| Compound | Symmetry | System | experiment | Theory | Remark | Result |
|---|---|---|---|---|---|---|
| HfSnO4 | #164 | N_{O} center (next to 3 Sn), 1 of 16 replaced | - | MACE-MPA-0+D3(BJ) (machine-learned potential) | - | substitution energy 4.74 eV |
| OsO3 | #221 | H_{O} center, 1 of 24 replaced | - | DFT-r2SCAN | doubtful | density of states within about 0.4 eV of the Fermi level 0.393 states/eV per atom |
| TaW3Si8 | Cmmm | - | - | DFT-PBEsol | - | density of states within about 0.4 eV of the Fermi level 0.234 states/eV per atom |
| Bi2Sb2Se3Te3 | #8 | neutral V_{Sb} center (site 2 of 2), 30-atom supercell, referenced to the pure elements | - | r2SCAN+D3(BJ) | - | formation energy 2.32 eV |
| (010)-oriented Ta2VC3 surface | #71 | 8.7 Å thick film | - | DFT-PBE | doubtful | density of states within about 0.2 eV of the Fermi level 0.356 states/eV per atom |
| (11-20)-oriented Ga2AuBi3 surface | #191 | 5.4 Å thick film | - | PBE+D3(BJ) | doubtful | density of states within about 0.2 eV of the Fermi level 0.583 states/eV per atom |
| AgP2BiSe6 | #4 | - | - | r2SCAN+rVV10 | doubtful: it includes the strain energy of another functional's geometry | formation energy -0.18 eV/atom |
| GaAlN2 | #156 | Mg_{Al} center (site 2 of 2), 1 of 8 replaced | - | optB88-vdW | doubtful: the moment doesn't fit the electron count, so bands are partly filled on this k-mesh | computed widest gap near the Fermi level 2.779 eV; computed gap between filled and empty levels 0.000 eV |
| alpha-LiGaO2 | R-3m | - | LiGaO2 (Pna21): volume = 10.75 Å³/atom (diffraction) | DFT-PBEsol | - | volume 8.9 Å³/atom |
| (001)-oriented AlN surface | #225 | 6.1 Å thick film | AlN (F-43m): smallest direct gap = 5.93 eV (film, spectroscopic ellipsometry) | DFT-r2SCAN | - | computed smallest direct gap 3.703 eV |
| (100)-oriented Pb6S5Se surface | #12 | 12.8 Å thick film | - | LAK | doubtful: it includes the strain energy of another functional's geometry | surface energy 0.28 J/m2 |
| SiGe5C6 | P31m | - | - | DFT-PBEsol | - | computed widest gap near the Fermi level 2.266 eV; computed gap between filled and empty levels 2.266 eV |
| Li2ReCl6 | #148 | 2D sheet, 1L | - | PBE+D3(BJ) | - | cleavage energy 0.21 J/m2 |
| (010)-oriented TaW surface | #65 | 13.9 Å thick film | - | DFT-PBE | - | mean distance to the nearest neighbour 2.762 Å; distance between the film's outermost nuclei 11.56 Å; shortest distance between two atoms 2.702 Å |
| Cr2Mo2FeCoB4 | #10 | - | - | DFT-PBE | - | volume 9.6 Å³/atom |
| epsilon-Ag3Sn | #59 | - | volume = 18.49 Å³/atom (diffraction) | PET-OMat-S (machine-learned potential) | - | volume 19.5 Å³/atom |